{"formula": "YTaO4", "sg": "P-4m2, #115", "xc": "GW (G0W0 from LDA)", "calculated smallest direct gap [eV]": 4.430, "expt.": "YTaO4 (C2/c): optical gap = 5.0 eV (single crystal, absorption edge from Tauc plots of polarized transmittance)"}